First-principles data

compound, space group, system, method, remark, result, experiment
Hf4NbMoC6, "C2/m, No. 12", -, r2SCAN+rVV10+SOC, -, energy of formation -0.90 eV/atom, -
SrMg5, P6/mmm, -, WC, -, density of states within about 0.2 eV of the Fermi level 0.506 states/eV per atom, -
Co2Ge2Si, "P-3m1, No. 164", -, r2SCAN, -, phonon-limited resistivity at 300 K 46.1 μΩ cm, -
CdSnS2, "P4/mmm, No. 123", -, HSE06, -, volume 22.3 Å³/atom, -
Ba2FeTaO6 (barium iron tantalate), "Fm-3m, No. 225", -, r2SCAN+rVV10, not the ground state, volume 13.2 Å³/atom, -
3R-tungsten(IV) selenide, -, -0.5% equibiaxial strain in (0001), LDA, -, volume 19.4 Å³/atom, unstrained WSe2 (P63/mmc): volume 20.26 Å³/atom (diffraction)
LaLuScCd3, "I4/mmm, No. 139", using the LaLuScAg3 cell parameters, PBEsol, without LO-TO splitting, top optical phonon 207 cm-1, -
α-bismuth iron oxide, -, -, SCAN+rVV10, -, volume 12.2 Å³/atom, "volume 12.40 Å³/atom (10 K, diffraction)"
ordered MgSe0.5Te0.5, "R-3m, No. 166", -, WC, -, energy of formation -1.08 eV/atom, -
KCaScF6, "P-6, No. 174", -, PET-MAD-S 1.6 (machine-learned potential), -, volume 12.2 Å³/atom, -
SrCaPb2TeSe3, Pm, -, LDA, -, volume 28.9 Å³/atom, -
Ba2CuAg, "R3m, No. 160", -, PET-OMat-S (machine-learned potential), -, bulk modulus 10 GPa, -
NaAlHf2O6, "R3, No. 146", -, r2SCAN, -, energy of formation -3.33 eV/atom, -
CoNiB2, "Pmn21, No. 31", -, HSE06, -, calculated band gap 0.00 eV, -
Sb3AsO4F4, "P1, No. 1", -, HSE06+D3(BJ), doubtful: it relaxed to a cell whose proportions differ from the given one's by over 8%, energy of formation -1.71 eV/atom, -
Ba2H3Br, P-3m1, +4.5% shear strain between [11-20] and [1-100], GW (G0W0 from PBE), -, calculated smallest direct gap 3.849 eV, -